Calculated properties

B2 PdCu (Pm-3m, no. 221) by GGA-PBEsol (remark: doubtful) → density of states within about 0.2 eV of the Fermi level 0.735 states/eV per atom
CoCuAg$_{2}$ (Fm-3m, no. 225) by PET-OMat-S (machine-learned potential) → lowest optical phonon at the zone centre (negative if imaginary) 130.5 cm⁻¹
YTiSn (P4/nmm, no. 129), on the lattice of YTiGe by GGA-PBEsol → resistivity at 300 K 48.6 μΩ cm
LaRu$_{2}$P$_{2}$ (I4/mmm, no. 139) by LDA (VWN) → calculated band gap 0.00 eV [experimental value: band gap 0 eV (a metal, no gap)]